Task: estimate the PBE+D4 result for monoclinic GaAlAsP (space group Cm) (under uniaxial strain of -1.5% in the [100] direction).
Answer: calculated bandgap energy 1.3 eV

Task: estimate the PBEsol+D3(BJ) result for orthorhombic Al3Ga3N4P2 (space group Amm2).
Answer: calculated bandgap energy 0.0 eV

Task: estimate the PBE+D3(BJ) result for trigonal MgZn2O3 (space group P-3m1) (+3% equibiaxial strain in (0001)).
Answer: calculated bandgap energy 1.8 eV
Experiment gives MgZn2O3 (alloy, P63mc) a band gap of 3.99 eV (film, optical transmission).

Task: estimate the HSE06@PBE result for AlN (+1.5% strain along [11-20], no Poisson relaxation).
Answer: calculated bandgap energy 5.4 eV
In the lab, unstrained AlN (P63mc) shows a band gap of 6.02 eV (298 K, direct).